Computed values

r²SCAN+rVV10 predicts that the (001) surface of InSb2Se in P4/mmm has a surface energy per unit area of 0.5 J m⁻².
r2SCAN gives Al4GeS4 in Pa-3 a mass density of 2.68 g/cm^3, an energy above the lowest-energy combination of other phases of -51 meV/atom and an energy of cohesion of 4.31 eV atom⁻¹.
the study of adsorption in HSE06 (starting from r²SCAN's structures) gives the Al2Au3Sr3 (010) surface in Cmcm an E_ads of COOH (HSE06) of -1.37 eV, an E_ads(COOH) − E_ads(HCOO) (HSE06) of 1.916 eV and an E_ads of HCOO (HSE06) of -3.29 eV.
r2SCAN predicts that Nb5N6 in P63/mcm has an atomic volume of 11 A^3/atom. In the lab, it shows a volume of 11.02 Å³/atom (diffraction).
r2SCAN predicts that Hf2Ga2Al in Fdd2 has an average energy of a set of vacancies of 2.07 eV.
r2SCAN gives In4Sb2Se9 in P21/m an ε_elec from r2SCAN of 9.59.
r²SCAN+D4 predicts that AuI in P42/ncm has an atomic volume of 33 A^3/atom. Measurements on it find a volume of 32.48 Å³/atom (diffraction).
r2SCAN predicts that CoLu8Ge3O20 in P1 has a magnetic moment per atom of 0.0 μ_B/atom.
r2SCAN gives Al2Ca3O6 in R-3 a calculated band-gap energy of 4.0 eV.
r2SCAN predicts that Al9Fe3Gd in C2/m has a calculated band-gap energy of 0.0 eV.
r2SCAN gives the 6H-perovskite Ru2YBa3O9 (10-11) surface a hydrogen adsorption energy calculated with the r²SCAN functional of -1.255 eV, a CO adsorption energy (r2SCAN) of -2.08 eV and a r²SCAN adsorption energy difference ΔE_H − ΔE_CO of 0.82 eV.
r2SCAN predicts that the MoWB (131) surface in Fmmm has a workfunction of 4.7 eV.
r²SCAN+rVV10 gives the scheelite-type WBaO4 (001) surface an electron affinity χ from a semilocal functional of 2.02 eV and a semilocal IP of 7.33 eV.
BEEF-vdW gives In8PdCa2 in P4/mmm a mass density of 6.36 g/cm^3, an energy above the lowest-energy combination of other phases of 0 meV/atom and an electronic density of states at the Fermi level N(E_F) of 0.45 per eV per atom.
r2SCAN predicts that the (010) surface of Mg4Al3Ru(HPO4)4(PO4)4·8H2O in P1 has a surface energy per unit area of 0.7 J m⁻².
RPBE gives the (100) surface of PtBiSb in P213 a workfunction of 4.2 eV.